Compound, Space group, System, Theory, Remark, Result, expt.
SnMnAs2O8, C2/c, -, PBE+U, -, magnetization M 0.25 μ_B/atom, -
Mo3TaTe8, P-6m2, -, PET-OMat-S (machine-learned potential), doubtful: it includes the strain energy of another functional's geometry, E_form -0.28 eV atom⁻¹, -
In3P2As, P3m1, +0.75% biaxial strain in the (0001) plane, PET-OMat-S+D3(BJ) (machine-learned potential), -, strain-induced change in total energy 1.079 meV/atom; average in-plane stress (tensile positive) 0.895 GPa, -
In3CuNi, P3m1, -, DFT (PBEsol), -, volume per atom 18.0 Å³/atom, -
HfZrSn2Se8, -, "sheet, on the lattice of HfZrSn2S8", DFT (r2SCAN), -, orientationally averaged effective hole mass (harmonic average) 0.264 m_e, -
CoFeMn, I4mm, -2% uniaxial strain along [110], DFT (PBEsol), doubtful, mean transverse strain ε_trans 0.770 %, -
AsTaSe4, -, 2D sheet, hybrid DFT (HSE06), -, calculated band gap 0.00 eV, -
ordered Al0.5Ga1.5O3, Cm, -1% biaxial strain in the (010) plane, PET-OMAD-S (machine-learned potential), -, strain-induced change in total energy 2.469 meV/atom; average in-plane stress (tensile positive) -3.907 GPa, -
cubic SrRuO3, Pm-3m, -, DFT (r2SCAN), -, magnetization M 0.42 μ_B/atom, "SrRuO3 (perovskite): saturation moment per atom = 0.32 μB (approximate, ground state)"
Ba2FeNbO6 (BFN), P4/mmm, -, DFT (PBEsol), -, electronic DOS in a window of about ±0.2 eV centered on the Fermi energy 0.258 states/eV per atom; spin polarisation near the Fermi level -44.23 %; largest on-site spin moment 3.317 μB, -
SnTiSr2O6, P4/mmm, -, PBEsol+U, -, calculated band gap 2.29 eV, -
Pb4SSeTe2, P2/m, +3.6% shear strain between [100] and [010], GFN1-xTB (tight binding), -, strain-induced change in total energy 6.864 meV/atom; τ 2.245 GPa, -
WVN2, P-3m1, -, MACE-MPA-0 (machine-learned potential), -, "c44 163.7 GPa; polycrystalline Poisson's ratio ν (Hill average) 0.313; speed of sound (longitudinal, polycrystalline) 7.214 km s⁻¹; transverse elastic wave velocity in the polycrystal 3.761 km s⁻¹; Debye characteristic temperature from elastic data 591.0 K", -
ordered GaP0.5Sb0.5, P3m1, -, RPBE, -, electronic DOS in a window of about ±0.2 eV centered on the Fermi energy 0.053 states/eV per atom, -
NiMgO2, P-3m1, -, DFT (PBE), -, density 5.097 g/cm3; avg. NN distance r_NN 2.103 Å; cell length a 2.994 Å; c 14.48 Å, -
Mg2BaP2, P-3m1, +1.5% biaxial strain in the (0001) plane, DFT (r2SCAN), -, orientationally averaged effective hole mass (harmonic average) 0.402 m_e, -
NbTiSi2, Immm, -2.4% uniaxial strain along [010], PET-MAD-S 1.6 (machine-learned potential), without LO-TO splitting, highest phonon wavenumber at q = 0 (without LO–TO splitting) 368 cm^-1, -
TiZrHf2O8, Cmm2, -3% uniaxial strain along [100], DFT (PBE), -, distance from Hf to its farthest first-shell neighbor 2.136 Å; mean transverse strain ε_trans 0.511 %, -
Cu, Fm-3m, -, PBE+D3(BJ), -, "c44 96.40 GPa; polycrystalline Poisson's ratio ν (Hill average) 0.335; speed of sound (longitudinal, polycrystalline) 5.158 km s⁻¹; transverse elastic wave velocity in the polycrystal 2.569 km s⁻¹; Debye characteristic temperature from elastic data 381.1 K", "C44 = 75.7 GPa (single crystal, 298 K), Poisson's ratio = 0.34 (fcc, 293 K), longitudinal speed of sound = 5.01 km/s (approximate), transverse speed of sound = 2.27 km/s (approximate), Debye temperature = 343 K (calorimetric, low temperature)"
TiBiO3, Pm-3m, at 4 GPa, PET-OMat-S (machine-learned potential), -, volume per atom 12.2 Å³/atom, -
2H-silver gallium oxide, -, -, DFT (LDA), -, volume per atom 11.6 Å³/atom, "AgGaO2 (Pna21): volume = 13.59 Å³/atom (293 K, diffraction)"
Ti2Sn2SSe7, P3m1, +1.6% uniaxial strain along [11-20], rev-vdW-DF2, -, volume per atom 23.9 Å³/atom, -
Cu2CN2, I4/mmm, -2.25% biaxial strain in the (100) plane, DFT (r2SCAN), without LO-TO splitting, highest phonon wavenumber at q = 0 (without LO–TO splitting) 2016 cm^-1, -
ordered Cd0.5Hg0.5S, Pmn21, -, Stillinger-Weber (force field), -, volume per atom 25.0 Å³/atom, -
Sr2ZrTiO6, Fm-3m, on the lattice of Ba2ZrTiO6, DFT (PBEsol), -, avg. NN distance r_NN 2.176 Å; average distance from the Sr site to its 12 nearest neighbors 2.888 Å, -
TaLi2PO6, P4/m, at 8 GPa, DFT (PBE), -, cell length a 4.954 Å; c 3.800 Å; density 5.729 g/cm3; avg. NN distance r_NN 1.862 Å; shortest Li–neighbor distance in the first coordination shell 2.309 Å; distance from Li to its farthest first-shell neighbor 2.477 Å, -
MgSiO3 (magnesium metasilicate), C2/m, +2.25% uniaxial strain along [010], HSE06@PBE, -, calculated E_g^dir 6.311 eV, "unstrained MgSiO3 (enstatite, Pbca): band gap = 8.8 eV (300 K, normal-incidence specular reflectance)"
AlGaYN3, Cm, +1.5% uniaxial strain along [100], DFT (PBE), without LO-TO splitting, highest phonon wavenumber at q = 0 (without LO–TO splitting) 684 cm^-1, -
Ta3WSi2, C2, -, DFT (PBE), -, E_form -0.44 eV atom⁻¹, -
WC-type niobium mononitride, -, -, optB88-vdW, -, volume per atom 11.1 Å³/atom, volume = 10.44 Å³/atom (diffraction)
LuTaO4, P-4m2, at 5 GPa, DFT (r2SCAN), -, calculated E_g^dir 3.117 eV, -
BSb, P4/nmm, -, DFT (LDA), -, volume per atom 17.4 Å³/atom, -